Compound	Space group	experimental value	Theory	Volume [Å³ per atom]
BaCaHgTe<sub>3</sub> (barium calcium mercury telluride)	Cmcm, #63	-	r2SCAN+rVV10	34.0
rhombohedral barium cerium oxide	-	volume = 17.32 Å³/atom (diffraction)	r2SCAN+rVV10	17.0
δ-V<sub>2</sub>LiO<sub>5</sub>	-	volume = 12.53 Å³/atom (diffraction)	r2SCAN	12.4
disilver sulfide	Cmcm, #63	Ag2S (P21/c): volume = 18.95 Å³/atom (diffraction)	HSE06	22.4